{"formula": "Sn5C4O", "sg": "Immm", "case": "-3% biaxial strain in the (001) plane", "xc": "HSE06", "volume [Å³/atom]": 13}
{"formula": "LaIr2Ga2", "sg": "P4/nmm", "xc": "r2SCAN", "volume [Å³/atom]": 19}
{"formula": "ZrVSe4", "sg": "P2/m", "xc": "r²SCAN+rVV10", "volume [Å³/atom]": 23}
{"formula": "Bi2O2Se", "sg": "I4/mmm", "case": "-1.6% uniaxial strain along [100]", "xc": "HSE06", "volume [Å³/atom]": 18, "expt.": "unstrained Bi2O2Se (I4/mmm): volume 18.49 Å³/atom (diffraction)"}
{"formula": "SnHf2S4Se2", "sg": "P3m1", "case": "ε_biax = +1.5% in the (0001) plane", "xc": "r²SCAN+D3(BJ)", "volume [Å³/atom]": 24}
{"formula": "Sn4CuCoNi2", "sg": "P-3m1", "xc": "HSE06", "volume [Å³/atom]": 17}
{"formula": "ordered MgSn0.5Si0.5N2", "sg": "Ama2", "xc": "HSE06", "volume [Å³/atom]": 12}
{"formula": "CaCu5-type lanthanum pentanickel", "xc": "BEEF-vdW", "volume [Å³/atom]": 15, "expt.": "volume 14.42 Å³/atom (diffraction)"}
{"formula": "NiCu2", "sg": "C2/m", "case": "at 16 GPa", "xc": "r2SCAN", "volume [Å³/atom]": 10}
{"formula": "Sc6PAs5", "sg": "C2/m", "xc": "PET-MAD-S 1.6 (machine-learned potential)", "volume [Å³/atom]": 20}
{"formula": "güggenite (Cu2MgO3)", "case": "-0.5% uniaxial strain parallel to [100]", "xc": "optPBE-vdW", "volume [Å³/atom]": 10, "expt.": "unstrained Cu2MgO3 (Pmmn): volume 9.94 Å³/atom (diffraction)"}
{"formula": "Ti3HfC3Si", "sg": "R3m", "case": "+1% uniaxial strain parallel to [0001]", "xc": "PET-OMAD-S (machine-learned potential)", "volume [Å³/atom]": 12}
{"formula": "VAg2NaS3Se", "sg": "Cm", "xc": "HSE06", "volume [Å³/atom]": 32}
{"formula": "SnI3", "sg": "R-3", "xc": "HSE06+D3", "volume [Å³/atom]": 52}
{"formula": "HfZr7N8O4", "sg": "Imm2", "xc": "PBEsol", "volume [Å³/atom]": 17}
{"formula": "Ag2FeSc6", "sg": "Amm2", "xc": "MACE-MPA-0 (machine-learned potential)", "remark": "doubtful", "volume [Å³/atom]": 21}
{"formula": "YSO", "sg": "Cm", "case": "Cm ordered phase, 82% dissimilar pairs", "xc": "SevenNet-0 (machine-learned potential)", "volume [Å³/atom]": 19}
{"formula": "ordered Hf0.25Ti0.75Si0.5Ge0.5", "sg": "Pm", "case": "+1% uniaxial strain parallel to [001]", "xc": "PET-MAD-S 1.6 (machine-learned potential)", "volume [Å³/atom]": 16}
{"formula": "NaLi2Ba3SbBi2", "sg": "Amm2", "xc": "SevenNet-l3i5 (machine-learned potential)", "volume [Å³/atom]": 35}
{"formula": "InAl2", "sg": "P-3m1", "case": "-3% biaxial strain in the (0001) plane", "xc": "PBEsol", "volume [Å³/atom]": 19}
{"formula": "Mg6SnO8", "sg": "Fm-3m", "case": "-1.5% biaxial strain in the (001) plane", "xc": "MACE-MPA-0 (machine-learned potential)", "volume [Å³/atom]": 11}
{"formula": "Mn3Pb", "sg": "Pm-3m", "xc": "r2SCAN", "remark": "not the ground state", "volume [Å³/atom]": 18}
{"formula": "zinc oxide", "sg": "R3m", "case": "ε_biax = -1% in the (10-10) plane", "xc": "Tersoff (force field)", "volume [Å³/atom]": 12, "expt.": "unstrained ZnO (P63mc): volume 11.90 Å³/atom (293 K, diffraction)"}
{"formula": "PdNbSi", "sg": "Pnma", "case": "ε_biax = +1.2% in the (010) plane", "xc": "PBEsol", "volume [Å³/atom]": 15}
{"formula": "Ga2S2Te", "sg": "I4_1md", "xc": "HSE06", "volume [Å³/atom]": 26}
{"formula": "RuMoSi", "sg": "P-6m2", "xc": "r2SCAN", "volume [Å³/atom]": 14}
{"formula": "Co2PtNi4", "sg": "Imm2", "xc": "PBEsol", "volume [Å³/atom]": 11}
{"formula": "ordered Ba1.5Sr0.5ZrS2Te2", "sg": "Amm2", "xc": "PBEsol", "volume [Å³/atom]": 30}
{"formula": "NiTa7", "sg": "Im-3m", "case": "ε_biax = +0.75% in the (110) plane", "xc": "PBEsol", "volume [Å³/atom]": 17}
{"formula": "W2NbTa3C3", "sg": "P3m1", "xc": "BEEF-vdW", "volume [Å³/atom]": 14}
{"formula": "Mg2Hg2SSe3", "sg": "R3m", "xc": "r2SCAN", "volume [Å³/atom]": 27}
{"formula": "Pd3S", "sg": "Cmcm", "xc": "MACE-MPA-0 (machine-learned potential)", "volume [Å³/atom]": 16}